Crystal, Space group, System, experiment, Method, Remark, Result
dibismuth tritelluride, C2/m, -, Bi2Te3 (R-3m): volume = 33.87 Å³/atom (diffraction), rev-vdW-DF2, doubtful: it relaxed to a cell whose proportions differ from the given one's by over 8%, mean atomic volume 35.7 Å³ per atom
HgCaGe, P4/nmm, -, -, SCAN, doubtful: it includes the strain energy of another functional's geometry, formation energy from the elements -0.46 eV per atom
SbPbF7, P-1, 1 GPa, -, r²SCAN+rVV10, -, "computed direct gap Eg,dir 4.577 eV"
IrSr2, I4/mcm, -, -, PBEsol, -, R at 589 nm 43.55 %; n(589 nm) 2.559; k (589 nm) 2.338; n(193 nm) 1.302; k (193 nm) 1.113; min. optical phonon freq. at Γ (imag. as negative) -59.12 1/cm
FeRb3H6, Fm-3m, -, -, BLYP, -, formation energy from the elements -0.12 eV per atom
Al2In2NAs3, Amm2, shear strain of +4.5% between the [100] and [001] directions, -, PET-OMat-S (machine-learned potential), -, strain energy per atom 5.579 meV atom⁻¹; tangential stress 1.661 GPa
C6H3Cl3, C2/c, 3 GPa, -, r²SCAN+rVV10, -, electron effective mass 2.26 m_e
Ba2Pd3O5, Cmmm, at 20 GPa, -, r2SCAN, -, unit cell dimension a 4.007 Å; b 20.22 Å; c 3.348 Å; density 8.249 g cm⁻³; mean distance to the closest neighbouring atom 2.108 Å; minimum first-shell coordination distance d_min of O 1.972 Å
CrRbTeO6, P312, 15 GPa, -, PBEsol, -, largest atomic spin magnetic moment 0.960 μ_B; spin-orbit-induced magnetic anisotropy energy (positive for an easy axis) -0.010 meV atom⁻¹; magnetocrystalline anisotropy energy per unit volume (positive values favor an easy axis) -0.131 MJ/m³; M_orb for the most magnetic atomic species -0.003 μ_B
ZnNi2Si2, C2/m, -, -, r2SCAN, -, mean atomic volume 13.6 Å³ per atom
CoSn2, I4/mcm, +2% uniaxial strain along [100], -, SevenNet-0 (machine-learned potential), -, strain energy per atom 1.232 meV atom⁻¹; axial stress under uniaxial loading (tensile positive) 1.012 GPa
ReWSe4, P-3m1, -, -, LDA, doubtful: it includes the strain energy of another functional's geometry, formation energy from the elements -0.35 eV per atom
In6TeSe2S3, P3m1, "ε_[11-20] = -3%, uniaxial", -, revPBE0, doubtful, computed band-gap energy 1.21 eV
Be2Zn5S5Se2, R3m, -, -, SG4, -, reciprocal of the direction-averaged inverse hole effective mass 0.390 m_e
SnNiNa2O4, P2/m, parallel spin alignment, -, MS-PBEl, -, magnetic moment per atom 0.25 μB per atom
AgPdZrMg, F-43m, -, -, PBEsol, -, elastic stiffness coefficient c44 46.23 GPa; VRH Poisson's ratio 0.368; longitudinal wave velocity of the polycrystalline aggregate 4.618 km s⁻¹; polycrystalline transverse sound velocity 2.111 km s⁻¹; Debye temperature ΘD from the average sound velocity 271.7 K
Mo2Ta, Cmmm, -, -, SevenNet-l3i5 (machine-learned potential), -, mean atomic volume 16.6 Å³ per atom
ZnFeMn2C, P4/mmm, -, -, PBEsol, -, formation energy from the elements -0.05 eV per atom
CdSrSCl2, P2/m, -, -, rev-vdW-DF2, -, reciprocal of the direction-averaged inverse hole effective mass 0.701 m_e
Ge6Si5C5, Cm, 4 GPa, -, WC, -, computed band-gap energy 0.00 eV
Fe3Pt2Pd5, P4/mmm, -, -, PBEsol, -, formation energy from the elements -0.06 eV per atom
Cu2Ge3, P6_3/mmc, -, -, HSEsol, -, mean atomic volume 15.9 Å³ per atom
As4Se2S3, C2/c, "-3.6% uniaxial strain along [100], other dimensions held", -, rev-vdW-DF2, -, electron effective mass 0.53 m_e
ordered In0.4Al0.6As0.8Sb0.2, Imm2, lattice parameters set to Ga2Al3As4Sb values, -, LAK, -, reciprocal of the direction-averaged inverse hole effective mass 0.385 m_e